Crystal; Symmetry; Case; Method; Remark; Result; measured
Sn₄CoFeMn₂La₄; No. 121; -; DFT-PBE; -; formation energy from the elements -0.37 eV atom⁻¹; -
B2NAs; P3m1; -; DFT-PBE; -; calculated energy band gap 0.00 eV; -
HgCdS₂; No. 8; point defect Mn_{Cd}, +0.8% equibiaxial strain parallel to (10-10), Mn doping level 25%; HSEsol; -; "cell spin magnetic moment 5 Bohr magnetons; maximum site-projected spin moment 4.434 Bohr magnetons"; -
TlMg₂Ba; No. 225; point defect Zn_{Tl}, 1 out of 8; DFT-r2SCAN; -; "unit-cell parameter a 7.687 angstrom; average nearest-neighbor distance at the 8-coordinate dopant site 3.207 angstrom; relative variation of the volume per atom -1.032 %"; -
HgCaOS; No. 186; point defect F_{O}, with 12.5% fluorine and +1.6% equibiaxial strain parallel to (0001) in the ordered crystal's frame; DFT (LDA); -; "calculated widest band gap in the vicinity of the Fermi level 0.648 eV; calculated ε(lowest unoccupied) − ε(highest occupied) 0.000 eV"; -
TiHfO₄; No. 13; (001)-oriented surface, 5.1 Å thick; revPBE; -; ionization potential 5.92 eV; -
CrSb2; Pnnm; (001) surface, 4.7 Å film; DFT-PBEsol; not the ground state; "nearest-neighbor distance averaged over all atoms 2.623 angstrom; distance between the top and bottom atomic planes of the slab 2.962 angstrom; closest atom–atom distance 2.610 angstrom"; -
Zn₇Ag₃; No. 156; -; r²SCAN+D3(BJ); -; electronic density of states near the Fermi level (within about 0.4 eV) 0.232 states/eV per atom; -
HfSeS; No. 8; -; PBE+D3(BJ); -; "D_calc 6.938 g/cm³; nearest-neighbor distance averaged over all atoms 2.578 angstrom; unit-cell parameter a 6.339 angstrom; cell parameter along the b axis 10.98 angstrom; lattice parameter c 5.973 angstrom; lattice angle β of the conventional cell 90.72 °"; -
TaZrSi₂; No. 166; point defect V_{Zr}⁰, 28 atoms/cell; DFT-r2SCAN; -; "average outward relaxation of the first-neighbor shell around the defect -0.158 angstrom; displacement d_max of the most displaced host atom 0.172 angstrom"; -
SrBaS₃; No. 109; -; PBEsol+D3(BJ); doubtful; CBM effective mass 0.54 m₀; -
ZnHgCd₂Se₄; No. 1; point defect Cu_{Hg}, 1 out of 4; DFT-r2SCAN; doubtful: the moment doesn't fit the electron count, so bands are partly filled on this k-mesh; "cell spin magnetic moment 0.682 Bohr magnetons; maximum site-projected spin moment 0.228 Bohr magnetons"; -
HfSe2; -; sheet; DFT-HSE06; -; ionization potential 5.91 eV; -
AlCuO₂; No. 33; -; DFT-PBEsol; -; calculated energy band gap 0.59 eV; -
BaSb₂O₆; No. 162; (11-20)-oriented surface, 10.8 Å thick; DFT-PBEsol; -; electron affinity 4.89 eV; -
Cu2Sb-type AlMnGe; No. 129; (100)-oriented surface, 7.7 Å thick; DFT-PBEsol; -; net spin moment 0.78 μB per atom; -
CoRu15Ge8Si8; P1; -; PBE+rVV10L; -; maximum site-projected spin moment 0.793 Bohr magnetons; -
In₄N₃Cl₃; No. 8; (010)-oriented surface, 7.6 Å thick; DFT-PBEsol; -; "nearest-neighbor distance averaged over all atoms 2.206 angstrom; distance between the top and bottom atomic planes of the slab 9.204 angstrom; closest atom–atom distance 2.053 angstrom"; -
SnGeSi2O8; C2; -; DFT-PBEsol; -; volume per atom 15.4 Å^3/atom; -
TiSi; No. 65; (100)-oriented surface, 7.3 Å thick; DFT-PBE; -; electronic density of states near the Fermi level (within about 0.2 eV) 0.732 states/eV per atom; -
Al₄GaAs₅; No. 44; point defect V_{As}⁰ (next to 3 Al and 1 Ga), 30 atoms per supercell, pure elements as reference; DFT-PBEsol; doubtful: it includes the strain energy of another functional's geometry; ΔEf 3.50 eV; -
AlBNSb; No. 156; (11-20)-oriented surface, 6.8 Å thick; DFT-PBEsol; -; electron affinity 4.07 eV; -
Pd; -; film with its surfaces parallel to the (10-10) planes, thickness ~9 Å, Cu replacing the outermost Pd atoms; DFT (LDA); -; electronic density of states near the Fermi level (within about 0.2 eV) 0.793 states/eV per atom; -
Sb₂Se₃; -; point defect V_{Se}⁰ (3-fold site) in a sheet, 35 atoms/cell; HSE06@PBE; doubtful; electron affinity 4.35 eV; -
Pb₂SeTe; No. 99; point defect V_{Pb}⁰ (next to 4 Se and 2 Te), 32 atoms per supercell, pure elements as reference; DFT-r2SCAN; -; ΔEf 2.46 eV; -
monoclinic WP₂; -; -; DFT-PBE; -; volume per atom 14.8 Å^3/atom; volume 14.60 Å³/atom (diffraction)
FeSi-type OsSi; No. 198; (001)-oriented surface, 4.7 Å thick; DFT-r2SCAN; doubtful: it includes the strain energy of another functional's geometry; surface energy γ 2.67 J/m^2; -
Pt₅Ru₂Ge₂Si₂; No. 156; -; MACE-MPA-0 (machine-learned potential); -; maximum phonon frequency at Γ (simulation cell) 329.9 1/cm; -
BiSnSbTe₄; No. 160; point defect Te_{Sb}⁰, 28 atoms/cell; rev-vdW-DF2; -; "average outward relaxation of the first-neighbor shell around the defect 0.029 angstrom; displacement d_max of the most displaced host atom 0.079 angstrom"; -
AlKF₄; No. 119; (100)-oriented surface, 11.0 Å thick; DFT-PBEsol; -; ionization potential 8.78 eV; -
ZnGeN₂; No. 166; point defect V_{N}⁰, 28 atoms per supercell, pure elements as reference; DFT-r2SCAN; -; ΔEf 2.67 eV; -
GaAl₃As₂Sb₂; No. 156; -; PET-MAD-S 1.6 (machine-learned potential); -; formation energy from the elements -0.36 eV atom⁻¹; -